Calculated properties

MACE-MPA-0 (machine-learned potential) predicts that HfO6SiZr (#156) has a cell volume per atom of 10.1 Å³/atom.

PBEsol predicts that Ga3P8V3 (#174) has a cell volume per atom of 19.6 Å³/atom.

PBEsol predicts that YSc2N3 (I4/mmm) (+0.8% biaxial strain in the (001) plane) has a cell volume per atom of 12.5 Å³/atom.

PBEsol predicts that In3GaTe4 (Cmmm) has a cell volume per atom of 28.1 Å³/atom.

PBEsol gives Cd2MgS4Zn (#8) a cell volume per atom of 22.7 Å³/atom.

r2SCAN predicts that TaNb (Cmmm) has a cell volume per atom of 18.1 Å³/atom.

PBEsol predicts that CSi (#38) (biaxially strained by +3% in the (001) plane) has a cell volume per atom of 11.3 Å³/atom. Experiment gives unstrained CSi (R3m) a volume of 10.35 Å³/atom (diffraction).

r²SCAN+rVV10 predicts that B1 CrN (remark: not the ground state) has a cell volume per atom of 9.1 Å³/atom. In experiments on it, the volume is 8.92 Å³/atom (diffraction).

MACE-MPA-0 (machine-learned potential) predicts that Cd5S2SeTe2 (#160) (biaxially strained by -2% in the (0001) plane) has a cell volume per atom of 30.4 Å³/atom.

PBE gives GaLi3 (#225) (+0.5% [111] uniaxial strain) a cell volume per atom of 16.3 Å³/atom.

GFN1-xTB (tight binding) predicts that C5Si4Sn (#160) has a cell volume per atom of 11.7 Å³/atom.

PET-OMAD-S (machine-learned potential) predicts that AlF4Tl (#123) has a cell volume per atom of 14.1 Å³/atom. Experimentally, it has a volume of 14.23 Å³/atom (diffraction).